Simulation summary

1. AlGaBeSe₄ in I4̄: WC (remark: without LO-TO splitting) highest optical phonon frequency at Γ 490 cm-1
2. AlAgSe₂ in P4̄m2: LDA V/N 23.4 Å³ per atom; vs experiment: AlAgSe2 (I-42d): volume = 23.83 Å³/atom (diffraction)
3. ordered Hf₁.₅Ti₀.₅Ge in Fmm2: r2SCAN (remark: without LO-TO splitting) highest optical phonon frequency at Γ 271 cm-1
4. NbLaO₄ in P4/nbm: r2SCAN V/N 13.9 Å³ per atom; vs experiment: NbLaO4 (C2/c): volume = 13.95 Å³/atom (diffraction)
5. Ru₂HfGe in P4/mmm: LDA formation enthalpy -0.65 eV/atom
6. ordered In₀.₂₅Al₀.₇₅P₀.₅Sb₀.₅ in Cm, -1% biaxial strain in the (001) plane: LDA energy relative to the unstrained structure 1.809 meV/atom, mean in-plane stress (negative in compression) -1.147 GPa
7. HgNiYGe₂ in I4̄m2, +0.75% biaxial strain in the (001) plane: PBEsol wavenumber of the lowest-lying optical phonon at the Brillouin zone centre (negative if imaginary) 14.72 cm-1
8. Cu₄PtAl in F4̄3m: PBEsol wavenumber of the lowest-lying optical phonon at the Brillouin zone centre (negative if imaginary) 25.38 cm-1
9. CuMo₂Nb in Ama2: PET-OMAD-S (machine-learned potential) (remark: without LO-TO splitting) highest optical phonon frequency at Γ 253 cm-1
10. Al5AsSb4 in R3m, at 1.5 GPa: AM05 V/N 27.4 Å³ per atom
11. Ga₂InAs₃ in C222, on the lattice of InGa2P3: HSE06 theoretical bandgap 1.59 eV
12. CuZnTiHf in P4mm: MS2 (remark: doubtful: it includes the strain energy of another functional's geometry) formation enthalpy -0.16 eV/atom
13. TaNb5Ir2 in I4/mmm: MS-PBEl theoretical bandgap 0.00 eV
14. GaZn₂Zr in Fm3̄m: r2SCAN formation enthalpy -0.04 eV/atom
15. diamond cubic Sn, -1% biaxial strain in the (110) plane: PBEsol DOS near EF (about ±0.2 eV) 0.067 states/eV per atom, energy relative to the unstrained structure 1.601 meV/atom, mean in-plane stress (negative in compression) -0.776 GPa
16. SnCdSTe in Pmm2, on the lattice of CdHgSTe: PET-OMAD-S (machine-learned potential) (remark: without LO-TO splitting) highest optical phonon frequency at Γ 287 cm-1
17. In₂ScNaCl₆ in R3: EV93 mean high-frequency relative permittivity 3.502, directionally averaged long-wavelength refractive index 1.871, signed birefringence (nε − nω) -0.014
18. InBaGe in Pnma: WC (remark: doubtful: it includes the strain energy of another functional's geometry) formation enthalpy -0.60 eV/atom
19. InLi₂RbCl₆ in R3̄: r2SCAN+D3(BJ)-ATM formation enthalpy -1.91 eV/atom
20. Sc2TiInN in P4/mmm: r2SCAN DOS near EF (about ±0.4 eV) 0.684 states/eV per atom
21. CuBaAs₂ in Cmcm, -1.5% biaxial strain in the (001) plane: HSE12 theoretical bandgap 0.00 eV
22. Ge₃Sn₆C in R3m, at 3 GPa: r2SCAN cell length a 4.175 Å, c-axis length 52.06 Å, density ρ 5.971 g/cm³, average nearest-neighbor distance 2.470 Å, minimum first-shell distance around C 2.169 Å, maximum first-shell C–neighbour separation r_max 2.169 Å
23. Ni2AgSb in Fm-3m, on the lattice of Ni2CuSb: PBEsol DOS near EF (about ±0.2 eV) 0.452 states/eV per atom, average Fermi velocity 6.983 10⁵ m/s, maximum site-projected spin moment 0.000 Bohr magnetons, orientationally averaged unscreened plasma frequency 6.854 eV, orientationally averaged ρλ figure of merit 7.566 10⁻¹⁶ Ω m²
24. Rb2Te5 in C2/m: PBEsol formation enthalpy -0.52 eV/atom